Compound, Symmetry, Case, Functional, Remark, Result, experiment
hexagonal BaPtCu4, #187, -, PBEsol, -, phonon-limited resistivity at 300 K 18.4 μΩ cm, -
ScMnFeCo3, R3m, -, LDA, -, net magnetic moment 1.60 μB/atom, -
RbNaO, F-43m, -, r2SCAN, -, mean electron effective mass 0.36 m_e, -
trigonal CdHg5Se3Te3, #156, -, PBEsol, -, density 7.598 g/cm³; mean distance to the nearest neighbour 2.706 Å; lattice constant a 4.465 Å; lattice constant c 21.96 Å; mean distance from the Hg site to its 4 nearest neighbours 2.731 Å, -
tetragonal Ba4MgIn, #123, -, HSE06, -, formation energy -0.21 eV/atom, -
trigonal Rb2InScS4, #164, -, PET-MAD-S 1.6 (machine-learned potential), -, shear modulus (Hill average) 27.10 GPa; Young's modulus (Hill average) 68.79 GPa; elastic constant C11 87.57 GPa; elastic constant C12 36.50 GPa; elastic constant C13 25.74 GPa; elastic constant C33 95.94 GPa, -
merenskyite (palladium ditelluride), -, +2% uniaxial strain parallel to [11-20], rev-vdW-DF2, -, volume 26.0 Å³/atom, "unstrained PdTe2 (P-3m1): volume 23.90 Å³/atom (113 K, diffraction)"
cubic Ca6ZrSe8, #225, (001) plane strained biaxially by -2.25%, HSE06, -, "calculated smallest direct gap 2.477 eV; energy relative to the unstrained cell 10.11 meV/atom; mean in-plane stress, positive in tension -2.777 GPa", -
NbP2, C2/m, -, r2SCAN+D3(BJ), -, volume 15.8 Å³/atom, -
tetragonal MgAg2GeS4, #111, -, PET-OMAD-S (machine-learned potential), -, elastic constant C44 26.98 GPa; Poisson's ratio (Hill average) 0.362; longitudinal speed of sound in a polycrystal 4.567 km/s; transverse speed of sound in a polycrystal 2.124 km/s; elastic Debye temperature 255.0 K, -
cubic TiMnCoGe, #216, -, HSE06, -, volume 11.9 Å³/atom, -
tetragonal silicon(IV) sulfide (SiS2), #137, -, DD-RSH-CAM, -, calculated smallest direct gap 3.511 eV, -
Sc2TeSe, P63/mmc, -, PBEsol+SOC, -, density of states within about 0.2 eV of the Fermi level 0.408 states/eV per atom, -
tetragonal Mg6RhAg, #139, -, BLYP, -, density of states within about 0.2 eV of the Fermi level 0.347 states/eV per atom, -
monoclinic WMo2S2Se4, #8, -1.2% uniaxial strain parallel to [010], HISS+SOC, -, calculated smallest direct gap 1.882 eV, -
tetragonal Mo3Rh2Pt, #123, -, HSE12s, -, calculated band gap 0.00 eV, -
rhombohedral SrVF6, #166, -, AM05, -, volume 12.9 Å³/atom, -
trigonal RhCu2Al3, #164, -, r2SCAN, -, calculated band gap 0.00 eV, -
monoclinic Li6YLuSb4, #12, -, PBEsol, -, volume 20.3 Å³/atom, -
orthorhombic Sc2ZrSe4, #65, -, PBEsol, -, density of states within about 0.2 eV of the Fermi level 0.496 states/eV per atom; shear modulus (Hill average) 45.24 GPa; Young's modulus (Hill average) 111.5 GPa; Poisson's ratio (Hill average) 0.233; longitudinal speed of sound in a polycrystal 4.881 km/s; transverse speed of sound in a polycrystal 2.881 km/s, -
orthorhombic SrCaPt2Zn, #44, -, PBEsol, -, density of states within about 0.2 eV of the Fermi level 0.418 states/eV per atom; shear modulus (Hill average) 35.12 GPa; Young's modulus (Hill average) 92.16 GPa; Poisson's ratio (Hill average) 0.312; longitudinal speed of sound in a polycrystal 3.786 km/s; transverse speed of sound in a polycrystal 1.979 km/s, -
cinnabar (mercury(II) sulfide), #154, (0001) plane strained biaxially by +3%, HSE06+D3(BJ), -, "calculated smallest direct gap 2.381 eV; energy relative to the unstrained cell 4.570 meV/atom; mean in-plane stress, positive in tension 1.090 GPa", "unstrained HgS (α (cinnabar, hexagonal), P3121): band gap 2.0 eV"
monoclinic VNi5, #12, -, MEAM (force field), -, shear modulus (Hill average) 108.7 GPa; Young's modulus (Hill average) 274.6 GPa; Poisson's ratio (Hill average) 0.263; longitudinal speed of sound in a polycrystal 6.432 km/s; transverse speed of sound in a polycrystal 3.649 km/s; elastic Debye temperature 532.5 K, -
Ga3BN2P2, P-4m2, -, HSE06, without LO-TO splitting, highest zone-center phonon frequency 738 cm-1, -